DFT results

compound, space group, case, experiment, theory, remark, ionization energy [eV]
(110) ordered InBr0.5I0.5 surface, Amm2, 9.8 Å film, -, optB88-vdW, -, 5.14
(11-20) InAlNSb surface, P3m1, 3.9 Å film, -, GGA-PBEsol, -, 5.15
zinc-blende ZnS, F-43m, "(110) surface, 3.9 Å film", "ionisation energy 7.5 eV ((110) face, photoemission)", LDA, -, 6.31
W2Te3S, -, sheet, -, GGA-PBEsol, doubtful, 4.65
ordered GaSe0.875S0.125, -, isolated sheet, -, HSE06@PBE, doubtful, 6.38
In5GaSe6 (indium gallium selenide), -, isolated sheet, -, GGA-PBEsol, doubtful, 6.01
LiCaP (lithium calcium phosphide), P-62m, "(10-10) facet, 6.0 Å film", -, r²SCAN, -, 3.12
HfGeO4, Cmmm, "(100) surface, 12.9 Å film", -, vdW-DF2, -, 8.05
ordered In0.5Ga0.5S, P-3m1, "isolated sheet, 3 layers", -, PBEsol+D3(BJ), doubtful, 6.02
Ruddlesden-Popper Ba2PbO4, I4/mmm, "(001) surface, 19.9 Å film", -, HSE06@PBE, "doubtful: the step to a band edge, which was taken from another method's bands, may not hold here", 5.04
Na2HgO2 (sodium mercury oxide), I4/mmm, "(110) facet, 9.8 Å film", -, GGA-PBEsol, -, 4.86
(001) germanium-III surface, -, "8.9 Å film, hydrogen-capped", -, HSE06@PBE, -, 5.38
BN, P-6m2, "sheet, 1 layer", -, GGA-PBE, -, 5.82
Bi2Sb2TeSe5, -, isolated sheet, -, PBE+D3(BJ), -, 5.53
rutile MgF2, P42/mnm, "(101) surface, 10.3 Å film", -, r²SCAN, -, 8.80
(11-20) wurtzite indium arsenide surface, -, 6.4 Å film, InAs (F-43m): ionisation energy 5.31 eV (photothreshold), PBEsol+D3(BJ), -, 5.26
tetragonal SrHfO3, I4/mcm, "(100) surface, 5.7 Å film", -, GGA-PBE, -, 5.35
TiSnO4 (titanium tin oxide), I-4m2, "(100) facet, 5.8 Å film", -, GGA-PBE, -, 6.41
(100) Si3CGe2 surface, Imm2, 3.6 Å film, -, LDA, -, 5.12
(110) ordered PbS0.5Se0.5 surface, P4/mmm, 12.0 Å film, -, GGA-PBE, -, 4.33
(101) tetragonal thallium monoselenide surface, -, 10.8 Å film, -, PW91, -, 4.88
Li2GeO3, Cmc21, "(110) surface, 9.5 Å film", -, GGA-PBE, -, 5.97
Sn2PtSSe5, Cm, "isolated sheet, 1 layer", -, PBE+D3(BJ), doubtful, 6.00
Sb2SeTe2, R3m, "sheet, 2 layers", -, LDA, doubtful, 4.72